Calculated properties

At the r²SCAN+D4 level, In2Sb2Se3Te3 (P2/m) (remark: doubtful: it includes the strain energy of another functional's geometry) shows a ΔHf of -0.33 eV/atom.
According to DFT (r2SCAN), MoMn2Ga (#225) (remark: doubtful) has a second-order elastic constant C12 of 119.9 GPa, a second-order elastic constant C44 of 109.2 GPa, a max. atomic spin moment ms of 3.490 μB and a Poisson's ratio (Voigt–Reuss–Hill average) of 0.323.
According to DFT (PBEsol), AgCuZnSnTe4 (#39) has a ΔHf of -0.15 eV/atom.
At the MACE-MPA-0 (machine-learned potential) level, Sc2AlN3 (Cm) (remark: without LO-TO splitting) shows a highest phonon wavenumber at q = 0 (without LO–TO splitting) of 644 cm^-1.
According to LAK, La2PbHfO6 (R3) has a volume of 16.7 A^3/atom.
At the DFT (r2SCAN) level, CaSe (#194) shows a Voigt–Reuss–Hill shear modulus of 33.71 GPa, a Hill Young's modulus EH of 83.04 GPa, a second-order elastic constant C11 of 91.97 GPa, a second-order elastic constant C12 of 34.15 GPa and a second-order elastic constant C13 of 23.12 GPa.
According to DFT (r2SCAN), RuTi3Al4 (#123) has an electronic DOS in a window of about ±0.2 eV centered on the Fermi energy of 0.811 states/eV per atom, a Voigt–Reuss–Hill shear modulus of 62.83 GPa, a Hill Young's modulus EH of 163.9 GPa, a second-order elastic constant C11 of 199.9 GPa, a second-order elastic constant C12 of 99.66 GPa and a second-order elastic constant C13 of 125.2 GPa.
At the SCAN level, InGaSb2 (P4/mmm) (+3% uniaxial strain along [110], other dimensions held) shows an electronic DOS in a window of about ±0.2 eV centered on the Fermi energy of 0.581 states/eV per atom and a ⟨vF⟩ of 8.875 10⁵ m/s.
At the DFT (PBEsol) level, Au2NiIn (I4/mmm) shows a volume of 16.1 A^3/atom.
According to DFT (r2SCAN), Cs2TaBr6 (#225) has an electronic DOS in a window of about ±0.2 eV centered on the Fermi energy of 1.167 states/eV per atom.
At the DFT (PBEsol) level, Fe4CoIn2 (#166) shows a ΔHf of 0.12 eV/atom.
At the vdW-DF level, SrHg2InBi (C2/m) (-1% biaxial strain in the (010) plane) (remark: doubtful) shows an electronic DOS in a window of about ±0.2 eV centered on the Fermi energy of 0.228 states/eV per atom.
According to PBEsol+SOC, MnBiO4 (#141) (spins up-up-down-down) has a magnetic moment per atom of 0.00 μ_B/atom.
According to BLYP, NbPd3Au5 (Imm2) (remark: doubtful: it includes the strain energy of another functional's geometry) has a ΔHf of -0.05 eV/atom.
At the DFT (PBEsol) level, In5GaAlP7 (R3m) (+2.4% biaxial strain in the (0001) plane) shows a hole effective mass (harmonic mean over directions) of 0.400 mₑ, a strain energy per atom of 12.00 meV per atom and an average in-plane stress (tensile positive) of 3.276 GPa.
According to DFT (PBEsol), Li2SnF6 (P-31m) has a volume of 10.8 A^3/atom.
According to rev-vdW-DF2, VPt2S2Se4 (#156) (spins alternating (0001) planes) has a volume of 19.9 A^3/atom.
At the HISS level, BaCoCu2 (#166) (remark: doubtful: the cell isn't fully relaxed) shows an electronic DOS in a window of about ±0.2 eV centered on the Fermi energy of 0.297 states/eV per atom, a spin polarization near EF of 21.91 % and a max. atomic spin moment ms of 1.985 μB.
At the rev-vdW-DF2 level, N2O (#62) (at 2 GPa) shows a me* of 1.80 mₑ.
According to WC, InGa2 (#139) has a ΔHf of 0.02 eV/atom.
According to DFT (PBEsol), CoCu3 (Pm-3m) (spins parallel) has a cell parameter a of 3.543 Å, a density of 9.321 g/cm3 and an average nearest-neighbor distance of 2.505 Å.
At the GW (G0W0@r²SCAN) level, AgGaSO (C2) (remark: doubtful: a label or description may not fit the structure that was computed) shows a calculated VBM–CBM gap of 1.21 eV.
At the DFT (PBEsol) level, Cu2GeSe3 (#9) (+1% uniaxial strain along [100]) shows a volume of 21.4 A^3/atom. Experiment gives unstrained Cu2GeSe3 (Cc) a volume of 21.48 Å³/atom (293 K, diffraction).
At the DFT (r2SCAN) level, KCaTa2O6 (#225) shows a bulk elastic modulus of 209 GPa.